Calculated properties

FeB-type hafnium monosilicide in #62; DFT-PBE; average volume per atom 17.1 Å3/atom [expt.: volume = 16.97 Å³/atom (diffraction)]